Computed values

Al3N4Sc (space group Pm-3m, cubic) / MACE-MPA-0+D3(BJ) (machine-learned potential) / maximum phonon frequency at Γ (simulation cell) 649.3 cm⁻¹ / ScN–AlN mixing energy (Fm-3m endmembers as reference) 202.9 meV per atom
cubic dimagnesium stannide, (110)-oriented surface, 14.3 Å film / PBE+D3(BJ) / density of states within about 0.2 eV of the Fermi energy 0.051 states/eV per atom
AlBN2 (space group P-4m2, tetragonal), Si substituting for Al (SiAl), 1 in 8 / SevenNet-l3i5 (machine-learned potential) / substitutional energy 0.46 eV
Ca2S3SeZn2 (space group P3m1, trigonal), (11-20)-oriented surface, 10.4 Å film / DFT (PBE) / electron affinity (EA) 2.78 eV
rock-salt indium mononitride (space group Fm-3m, cubic), neutral N-site vacancy (VN), 32-atom cell, N-rich / DFT (PBEsol) (remark: doubtful) / formation energy 1.47 eV
Pt2S2SbSe5Sn2 (space group Cm, monoclinic), close pair / optB86b-vdW (remark: doubtful: it includes the strain energy of another functional's geometry) / pair interaction energy (negative = attractive) -0.054 eV
zinc-blende gallium(III) antimonide (space group F-43m, cubic), (110)-oriented surface, 6.5 Å film / DFT (PBEsol) / average distance from each atom to its closest neighbor 2.645 Å / z_max − z_min of the slab's atomic positions 4.849 Å / closest atom–atom distance 2.637 Å
MoTe4Zr (space group P2_1/m, monoclinic) / r²SCAN+rVV10 / density of states within about 0.4 eV of the Fermi energy 0.367 states/eV per atom
L12 FeNi3, (111)-oriented surface, 6.0 Å film / DFT (PBEsol) / WF 5.17 eV
NaLiGe2Si2N6 (space group Cm), C substituting for N (next to 2 Ge), 16.7% C / PBE+D3 / calculated maximum bandgap in the neighbourhood of the Fermi energy 2.390 eV / calculated E_gap (HOMO-LUMO) 0.587 eV
CoCuSi4 (space group R-3m, rhombohedral), Ge substituting for Si (GeSi) (10-fold site), under +4.5% of biaxial strain in the (0001) plane ({111} on the underlying cubic axes), 1 in 16 / PET-OMat-S (machine-learned potential) / substitutional energy 0.33 eV
Ge3C (space group P3m1), neutral C vacancy, 36-atom cell, Ge-rich / PET-OMat-S (machine-learned potential) / formation energy -0.36 eV
GePdPtSi (space group Pmn2_1, orthorhombic) / DFT (PBE) / average volume per atom 16.0 A^3/atom
cuprostibite (dicopper antimonide), (100)-oriented surface, 5.9 Å film / DFT (PBEsol) / density of states within about 0.2 eV of the Fermi energy 0.589 states/eV per atom
titanium diantimonide (space group I4/mcm, tetragonal), (101)-oriented surface, 8.8 Å film / r2SCAN meta-GGA / calculated energy band gap 0.00 eV
tetragonal gamma-lithium aluminium oxide, (001)-oriented surface, 9.4 Å film / PET-OMat-S (machine-learned potential) / surface energy γ 1.58 J/m²
C2TaTi (space group R-3m, rhombohedral), (11-20)-oriented surface, 9.3 Å film / rev-vdW-DF2 (remark: doubtful: it includes the strain energy of another functional's geometry) / surface energy γ 3.94 J/m²
ruthenia (space group I4_1/amd, tetragonal) / MACE-MPA-0 (machine-learned potential) / average volume per atom 12.5 A^3/atom [lab value: RuO2 (P42/mnm): volume = 10.45 Å³/atom (diffraction)]
In2SeTe (space group R3m, rhombohedral), 2D form, 3 layers / r²SCAN+rVV10 (remark: doubtful) / electron affinity (EA) 4.68 eV
Ga2TeSe (space group Cm) / PBE+D3(BJ) / lattice constant a 16.87 Å / unit-cell parameter b 3.952 Å / cell parameter along the c axis 10.13 Å
Cu3Pt (space group C2/m, monoclinic), (010)-oriented surface, 5.4 Å film / r²SCAN+rVV10 / density of states within about 0.2 eV of the Fermi energy 0.338 states/eV per atom
beta-Ga2O3 (space group C2/m), (100) surface, 17.9 Å film / DFT-LDA / surface energy γ 0.87 J/m²
NbW3 (space group Cmmm, orthorhombic) / DFT (PBEsol) (remark: without LO-TO splitting) / maximum zone-center phonon frequency (no LO-TO splitting) 232 cm⁻¹
AsNbPTa (space group Imm2, orthorhombic), (010)-oriented surface, 3.4 Å film / PW91 / electron affinity (EA) 4.77 eV
CdSe2Zn (space group P3m1, trigonal) / DFT (PBE) / lattice constant a 4.203 Å / cell parameter along the c axis 6.950 Å / D_calc 5.243 g cm⁻³ / average distance from each atom to its closest neighbor 2.535 Å / closest atom–atom distance 2.480 Å
HfO8SiSn2 (space group Cmm2, orthorhombic), Al substituting for Sn (AlSn) (site 1 of 2), 1 in 8 / PET-OMAD-S (machine-learned potential) / substitutional energy -2.06 eV
AlGaN2 (space group P3m1, trigonal), (11-20)-oriented surface, 4.8 Å film / DFT (PBE) / electron affinity (EA) 3.91 eV
NiPtSi2 (space group P4mm, tetragonal), neutral Si-site vacancy (VSi) (next to 2 Ni, 4 Pt and 4 Si), 32-atom cell / DFT-LDA / mean outward relaxation of the nearest neighbours around the defect -0.050 Å / maximum atomic displacement in the host lattice 0.199 Å
Bi2Cd5P2Zn (space group Cmmm, orthorhombic) / PET-OMat-S (machine-learned potential) / average volume per atom 29.1 A^3/atom
Ag2Mo3Pt2W (space group Pm, monoclinic) / SevenNet-0 (machine-learned potential) / arithmetic mean of the Voigt and Reuss shear moduli 46.52 GPa / Hill Young's modulus E_H 128.9 GPa
Mo3N4W (space group Cm, monoclinic), Sn substituting for W (SnW) (site 1 of 2), 1 in 4 / DFT (PBEsol) / substitutional energy 4.27 eV
β-cobalt metal / DFT (PBEsol) / density of states within about 0.4 eV of the Fermi energy 1.137 states/eV per atom / near-E_F spin polarization -61.10 % / maximum site-projected spin moment 1.685 μ_B [lab value: Co (cubic close-packed (fcc), nanocrystalline, Fm-3m): ordered moment = 1.8 μB (film, 21.6 nm, for Co, 300 K, SQUID magnetometry)]